Calculated properties

With r2SCAN+rVV10, we obtain for C₄H₁₇N₈O₄PS₂ (space group P1̄, No. 2) an atomic volume of 9.2 Å3/atom. As measured, it has a volume of 9.70 Å³/atom (295 K, diffraction). With r²SCAN, we obtain for In₂ZnHf₃ (space group P4/mmm, No. 123) an atomic volume of 20.1 Å3/atom. Calculations on Ca₄SbBr₅ (space group C2/m, No. 12) with r2SCAN+rVV10 yield an atomic volume of 32.5 Å3/atom. With r2SCAN+U, we obtain for SrCrTiP₃O₁₂ (space group R3c, No. 161) an atomic volume of 13.0 Å3/atom. With r2SCAN+U, we obtain for CoFePaO6 (space group P42nm) an atomic volume of 11.5 Å3/atom. Calculations on Rb₂GeO₂Se (space group C2/m, No. 12) with r2SCAN+rVV10 yield an atomic volume of 24.7 Å3/atom. With r²SCAN, we obtain for FeMnSi₄ (space group P4/mmm, No. 123) an atomic volume of 12.5 Å3/atom. With r2SCAN+U, we obtain for Na₂CaVO₉P₂ (space group Pnma, No. 62) an atomic volume of 11.6 Å3/atom. Experiment gives Na2CaVO9P2 (Pnma) a volume of 11.56 Å³/atom (diffraction). With r²SCAN, we obtain for Ag₄TeSe₂ (space group P1, No. 1) an atomic volume of 23.4 Å3/atom. Calculations on C₈H₂₀N₂NiO₆ (space group P2₁/c, No. 14) with r2SCAN+rVV10 yield an atomic volume of 8.1 Å3/atom. Calculations on IrRh₅ (space group Amm2, No. 38) with r²SCAN yield an atomic volume of 13.8 Å3/atom. Calculations on InRbBr₆ (space group P1, No. 1) with r2SCAN+rVV10 yield an atomic volume of 35.5 Å3/atom. With r²SCAN, we obtain for Ga₂Ru₄CrSc (space group P4/mmm, No. 123) an atomic volume of 13.9 Å3/atom. With r²SCAN, we obtain for PtCo₂Zr (space group P4/mmm, No. 123) an atomic volume of 14.3 Å3/atom. With r²SCAN, we obtain for MoMnFe4 (space group F-43m) an atomic volume of 12.8 Å3/atom. With r2SCAN+rVV10, we obtain for ThCe₂K₃S₆ (space group C2/m, No. 12) an atomic volume of 27.6 Å3/atom.